{"formula": "NaBiTe2", "sg": "I41/amd", "xc": "GLLB-SC", "theoretical smallest direct gap [eV]": 1.143}
{"formula": "rhombohedral ScInO3", "sg": "R3c", "xc": "PBEsol0", "theoretical smallest direct gap [eV]": 5.105}
{"formula": "TlLi3Se2", "sg": "Cmme", "xc": "DFT-PBE", "remark": "doubtful: the gap is so narrow that the bands may be crossed or inverted", "theoretical smallest direct gap [eV]": 0.130}
{"formula": "trigonal W4S7Se", "sg": "P3m1", "case": "+0.8% equibiaxial strain in (0001)", "xc": "GFN1-xTB (tight binding)", "theoretical smallest direct gap [eV]": 1.368}
{"formula": "cubic Cs2SiF6", "sg": "Fm-3m", "case": "at the lattice parameters of Cs2GeF6", "xc": "r²SCAN+D3(BJ)", "theoretical smallest direct gap [eV]": 8.044}
{"formula": "orthorhombic Li2HOI", "sg": "Pnma", "xc": "PBEsol+D3(BJ)", "theoretical smallest direct gap [eV]": 4.386}
{"formula": "rutile MgF2", "sg": "P42/mnm", "case": "+0.8% uniaxial strain along [110]", "experiment": "unstrained MgF2 (P42/mnm): band gap = 12.2 eV", "xc": "GW (G0W0@PBE)", "theoretical smallest direct gap [eV]": 11.09}
{"formula": "NaCl", "case": "pressurized to 4 GPa", "experiment": "NaCl (NaCl structure, Fm-3m) at ambient pressure: band gap = 8.6 eV", "xc": "GW (G0W0@PBE)", "theoretical smallest direct gap [eV]": 8.580}
{"formula": "orthorhombic BaTiTe2H2", "sg": "Pmm2", "case": "+1.5% equibiaxial strain in (100)", "xc": "SCAN", "theoretical smallest direct gap [eV]": 0.250}
{"formula": "orthorhombic BeIBr", "sg": "Ima2", "case": "-1.2% equibiaxial strain in (001)", "xc": "HSE06@PBE", "theoretical smallest direct gap [eV]": 5.489}
{"formula": "tetragonal Pb3ZrTi2O9", "sg": "P4mm", "case": "(001)-plane biaxial strain: +2%, cell clamped out of plane", "xc": "DFT-PBE", "theoretical smallest direct gap [eV]": 1.920}
{"formula": "BiInSe3", "case": "nanosheet", "xc": "HSE06@PBE", "theoretical smallest direct gap [eV]": 1.968}
{"formula": "orthorhombic AsNbO4", "sg": "Pmn21", "case": "+2.4% uniaxial strain parallel to [001]", "xc": "DFT (LDA)", "theoretical smallest direct gap [eV]": 2.606}
{"formula": "SnSe", "case": "nanosheet, in-plane strain: +1.5%, biaxial", "xc": "PW91", "theoretical smallest direct gap [eV]": 0.869}
{"formula": "rhombohedral Ga4Ge", "sg": "R-3m", "xc": "DFT-HSE06", "theoretical smallest direct gap [eV]": 0.908}
{"formula": "KRbCd2F6", "sg": "Fm-3m", "case": "on the lattice of KRbMn2F6", "xc": "DFT-PBE", "remark": "doubtful", "theoretical smallest direct gap [eV]": 3.142}
{"formula": "2H-SiC", "case": "+1% equibiaxial strain in (0001)", "experiment": "unstrained SiC (3C, F-43m): smallest direct gap = 5.8 eV (X5v-X1c critical point transition, assigned with band calculation, reflectivity)", "xc": "GW (G0W0@PBE)", "theoretical smallest direct gap [eV]": 4.813}
{"formula": "orthorhombic TiSiO4", "sg": "Pnc2", "xc": "PBE0", "theoretical smallest direct gap [eV]": 5.092}
{"formula": "GaHfN2F", "sg": "P-6m2", "xc": "DFT-PBEsol", "theoretical smallest direct gap [eV]": 1.561}
{"formula": "ZnTe", "experiment": "band gap = 2.26 eV (cubic, 300 K)", "xc": "RPBE+D3", "theoretical smallest direct gap [eV]": 1.244}
{"formula": "orthorhombic HfGeO4", "sg": "Cmmm", "case": "-1.5% equibiaxial strain in (001)", "xc": "DFT (LDA)", "theoretical smallest direct gap [eV]": 1.688}
{"formula": "4H-GeC", "xc": "DFT (LDA)", "remark": "doubtful: the pseudopotential, basis or grid may have caused an error", "theoretical smallest direct gap [eV]": 3.811}
{"formula": "zinc-blende BP", "sg": "F-43m", "case": "-0.5% uniaxial strain along [111]", "experiment": "BP (F-43m): smallest direct gap = 4.25 eV (film, photo- and electroreflectance)", "xc": "HSEsol", "theoretical smallest direct gap [eV]": 4.282}
{"formula": "MgZnO2", "sg": "R3m", "case": "+1.6% biaxial strain in the (0001) plane", "experiment": "MgZnO2 (alloy, P63mc): band gap = 4.5 eV (film)", "xc": "DFT-PBE", "theoretical smallest direct gap [eV]": 1.584}